Li5SbO5 in C2/m / PBE / volume per atom: 10.4 Å^3/atom; vs experiment: volume 9.64 Å³/atom (diffraction)
ordered W₀.₅Mo₀.₅Te₂, 2D sheet, +1.2% biaxial strain in its plane / HSE03 / electron affinity (EA): 3.66 eV